crystal	symmetry	system	method	remark	result	experiment
Al$_5$PBi$_2$Sb$_2$	No. 160	-	r²SCAN	-	cell volume per atom 28.6 Å³ per atom	-
half-Heusler SnIrNb	-	-	LDA	doubtful	hole effective mass m$_h$* harmonically averaged over directions 0.366 m_e	-
Al$_3$GaCu$_2$	No. 115	-	GAM	-	calculated bandgap 0.00 eV	-
Ga$_2$S$_2$Te	No. 109	-	GGA-PBEsol	-	ΔE$_f$ -0.57 eV atom⁻¹	-
CdAgCaSi$_2$	No. 119	-	HSE	-	calculated bandgap 0.00 eV	-
Mg$_6$SeS$_5$	No. 189	-	r²SCAN	-	electron effective mass m* 0.42 m_e	-
SrPbSO6	P312	-	GGA-PBEsol	-	Hill shear modulus 41.59 GPa; aggregate Young's modulus Y (VRH) 109.4 GPa; c$_{11}$ 212.1 GPa; c$_{12}$ 122.7 GPa; c$_{13}$ 48.96 GPa	-
AlGa$_3$PSb$_3$	No. 8	-	HSE	-	calculated bandgap 0.68 eV	-
Ba$_4$SbP	No. 63	-	HSE	-	calculated bandgap 0.00 eV	-
Hg$_2$BeSTe$_2$	No. 156	-	PET-OMat-S (machine-learned potential)	-	cell volume per atom 29.0 Å³ per atom	-
Cd$_2$SiS$_4$	No. 121	-	r²SCAN	without LO-TO splitting	maximum zone-center phonon frequency (no LO-TO splitting) 529 1/cm	-
PdY	No. 63	[010] axis strained uniaxially by +2.4%	GGA-PBEsol	without LO-TO splitting	maximum zone-center phonon frequency (no LO-TO splitting) 162 1/cm	-
Ti3Nb3Al2C4	P3m1	-	GGA-PBEsol	-	c$_{33}$ 329.2 GPa; c$_{44}$ 151.1 GPa; Hill-averaged Poisson ratio 0.215; polycrystalline longitudinal elastic wave velocity v$_l$ 8.082 km/s; polycrystalline transverse sound velocity 4.871 km/s; θ$_D$^el 686.8 K	-
Zn$_2$Mg$_3$O$_5$	No. 166	-	HSE	-	calculated bandgap 4.71 eV	-
NiNb$_4$	No. 69	-	r²SCAN	without LO-TO splitting	maximum zone-center phonon frequency (no LO-TO splitting) 242 1/cm	-
LiSb3O4I2	Amm2	-	PBEsol+D3	-	cell volume per atom 18.8 Å³ per atom	-
SnGeSi$_6$	No. 8	-	GGA-PBEsol	-	ΔE$_f$ 0.07 eV atom⁻¹	-
FeBaO$_3$	No. 221	-	PBEsol+SOC	-	total magnetic moment per atom 0.69 μ_B/atom	saturation moment per atom 0.7 μB (cubic perovskite, powder, in a saturating field, magnetisation)
LaSn2Sb	P4/mmm	-	MACE-MPA-0 (machine-learned potential)	-	bulk modulus B$_0$ 56 GPa	-
TaBiBa$_2$O$_6$	No. 12	[001] axis strained uniaxially by +1%	r²SCAN	-	frequency of the lowest Γ-point optical mode (negative values denote imaginary frequencies) 55.78 1/cm; ε$_∞$ (isotropic average) 5.147; isotropically averaged refractive index n(λ → ∞) 2.269	-
ZnMg$_2$O$_3$	No. 9	-	PBEsol+D3(BJ)	-	calculated bandgap 2.39 eV	-
AlHgSBr	No. 8	-	GGA-PBEsol	-	average S-site bond length (3 nearest neighbors) 2.314 Å	-
InK$_3$I$_4$	No. 139	under uniaxial strain of +3% in the [100] direction, other dimensions fixed	r²SCAN	without LO-TO splitting	maximum zone-center phonon frequency (no LO-TO splitting) 110 1/cm	-
Ru$_2$MnAs	No. 225	-	LDA	-	cell volume per atom 13.0 Å³ per atom	-
L12 InNi$_3$	-	-	r²SCAN	-	total magnetic moment per atom 0.23 μ_B/atom	-
Au$_2$PtLa	No. 139	-	WC+SOC	-	density of states within about 0.2 eV of the Fermi energy 0.447 states/eV per atom; average Fermi velocity 4.672 10⁵ m/s	-
CdMgSeS	No. 109	-	r²SCAN	-	frequency of the lowest Γ-point optical mode (negative values denote imaginary frequencies) 58.01 1/cm	-
Ag$_2$ZnMgCs$_2$Se$_4$	No. 21	-	LDA	-	cell volume per atom 27.4 Å³ per atom	-
YLaO$_4$	No. 1	ε$_{biax}$ = +3% in the (010) plane	r²SCAN	-	energy relative to the unstrained structure 14.10 meV atom⁻¹; mean in-plane stress σ$_∥$ (positive = tensile) 5.072 GPa	-
Bi$_2$AuNi	No. 164	-	r²SCAN	doubtful: differences from other cells or methods may come from unequal k-meshes, smearings or other settings	frequency of the lowest Γ-point optical mode (negative values denote imaginary frequencies) 72.80 1/cm	-
BaZrO3	I4/mcm	+3% biaxial strain in the (001) plane, other dimensions held	HSE	-	calculated minimum direct band gap 4.530 eV	unstrained BaZrO3 (cubic perovskite, Pm-3m): smallest direct gap 4.89 eV (UV-visible transmittance)
NbTi$_2$CN$_2$	No. 44	-	HSE	-	density of states within about 0.2 eV of the Fermi energy 0.271 states/eV per atom	-